{"formula": "LaO8Ta2Y", "sg": "P2", "xc": "PBE0", "computed minimum direct band gap [eV]": 6.498}
{"formula": "YAl4N5", "sg": "Immm", "xc": "DFT-LDA", "computed minimum direct band gap [eV]": 1.747}
{"formula": "Cd2SSe", "sg": "P-4m2", "case": "ε_biax = +4.5% in the (001) plane, all other strains zero", "xc": "r2SCAN meta-GGA", "computed minimum direct band gap [eV]": 1.019}
{"formula": "Al3As3InP", "sg": "Cm", "xc": "r2SCAN meta-GGA", "computed minimum direct band gap [eV]": 1.875}
{"formula": "GeHf2O8Zr", "sg": "P-4m2", "xc": "DFT (PBE)", "computed minimum direct band gap [eV]": 1.153}
{"formula": "titanium dioxide (TiO2)", "sg": "P42/nmc", "case": "using the ZrO2 cell parameters", "xc": "HSE06 hybrid DFT", "computed minimum direct band gap [eV]": 3.479, "measured": "unstrained TiO2 (anatase, I41/amd): smallest direct gap 3.5 eV"}
{"formula": "indium monotelluride (InTe)", "sg": "P63/mmc", "case": "ε_biax = -3.6% in the (0001) plane, all other strains zero", "xc": "PBE+D3(BJ)", "computed minimum direct band gap [eV]": 0.857, "measured": "InTe (P63/mmc): band gap 1.8 eV (film, 2 layers, scanning tunnelling spectroscopy)"}
{"formula": "Cu2GaAlO4", "sg": "P-3m1", "xc": "optB86b-vdW", "computed minimum direct band gap [eV]": 2.244}